{"formula": "Al2NiCo", "sg": "#123", "xc": "LDA", "remark": "doubtful", "volume [Å³/atom]": 11.2}
{"formula": "Cd3SeTe2", "sg": "P3m1", "xc": "LDA", "volume [Å³/atom]": 30.6}
{"formula": "NbWSe4", "sg": "P-6m2", "xc": "r2SCAN+rVV10", "lattice constant a [Å]": 3.381, "lattice constant c [Å]": 12.99}
{"formula": "In3GaAs2Sb2", "sg": "Cm", "case": "(010) surface, 11.0 Å film", "xc": "r2SCAN", "mean distance to the nearest neighbour [Å]": 2.596, "distance between the film's outermost nuclei [Å]": 9.665, "shortest distance between two atoms [Å]": 2.416}
{"formula": "Nb2YLaO8", "sg": "#3", "xc": "MACE-MPA-0 (machine-learned potential)", "volume [Å³/atom]": 13.4}
{"formula": "Cu2KRbO4", "sg": "#38", "case": "(010)-oriented surface, 11.7 Å film", "xc": "PBEsol", "ionization energy [eV]": 3.73}
{"formula": "SnHfSi2O8", "sg": "#119", "case": "Sb_Si defect (site 2 of 2), 1 in 6", "xc": "PBEsol", "remark": "doubtful", "substitution energy [eV]": 7.68}
{"formula": "Cu2SrSb2", "sg": "#129", "xc": "LDA", "remark": "doubtful: it includes the strain energy of another functional's geometry", "formation energy [eV/atom]": -0.46}
{"formula": "3R-CuLaO2", "xc": "HSE06", "calculated band gap [eV]": 3.98}
{"formula": "MgRbBO3", "sg": "#194", "case": "V_Rb[0] defect, 36-atom cell", "xc": "mBJ", "remark": "doubtful: the moment doesn't fit the electron count, so bands are partly filled on this k-mesh", "net spin moment of the cell [μB]": 0.782, "largest spin moment on one atom [μB]": 0.106}
{"formula": "Al2PAs", "sg": "#160", "case": "(11-20)-oriented surface, 11.8 Å film", "xc": "PBEsol", "electron affinity [eV]": 4.51}
{"formula": "ZrMoS4", "sg": "P-6m2", "case": "As substituting for S (next to 3 Zr), 1 in 16", "xc": "LDA", "remark": "doubtful: it includes the strain energy of another functional's geometry", "substitution energy [eV]": 2.55}
{"formula": "Be2Zn3CdTe6", "sg": "P1", "xc": "PBEsol", "calculated band gap [eV]": 1.66}
{"formula": "Ga5P2As3", "sg": "#44", "case": "(100)-oriented surface, 7.9 Å film", "xc": "PBE", "ionization energy [eV]": 5.03}
{"formula": "W2Ta", "sg": "#164", "case": "(10-10)-oriented surface, 3.9 Å film", "xc": "revPBE", "work function [eV]": 4.24}
{"formula": "r-BN", "sg": "R3m", "case": "sheet, 2 layers", "xc": "HSE06", "calculated band gap [eV]": 5.71, "experiment": "BN (R3m): optical gap 6.15 eV (film, 1 layer, 4 K, deep-UV reflectance contrast)"}
{"formula": "SnHgCaSr", "sg": "#119", "xc": "PBE", "density [g/cm³]": 6.011, "mean distance to the nearest neighbour [Å]": 3.423, "mean distance from Sr to its 8 nearest neighbours [Å]": 3.423, "mean distance from Ca to its 8 nearest neighbours [Å]": 3.423}
{"formula": "BeGeAs2", "sg": "R3m", "xc": "LDA", "volume [Å³/atom]": 19.2}
{"formula": "GeC3", "sg": "#115", "case": "F_i[0] defect, 32-atom cell", "xc": "PBE", "net spin moment of the cell [μB]": 0.986, "largest spin moment on one atom [μB]": 0.189}
{"formula": "Pt3SSe5", "sg": "#156", "xc": "r2SCAN", "density of states within about 0.4 eV of the Fermi level [states/eV per atom]": 0.194}
{"formula": "Co8FeSe8", "sg": "#225", "xc": "PBEsol", "volume [Å³/atom]": 15.3}
{"formula": "AlAg", "sg": "#141", "case": "(001)-oriented surface, 8.4 Å film", "xc": "WC", "remark": "doubtful: it includes the strain energy of another functional's geometry", "surface energy [J/m2]": 1.18}
{"formula": "SnTi3Mg2O10", "sg": "#8", "xc": "SevenNet-l3i5 (machine-learned potential)", "bulk modulus [GPa]": 150}
{"formula": "W2MoSi6", "sg": "C222", "case": "(001) surface, 13.2 Å film", "xc": "WC", "remark": "doubtful: it includes the strain energy of another functional's geometry", "surface energy [J/m2]": 2.29}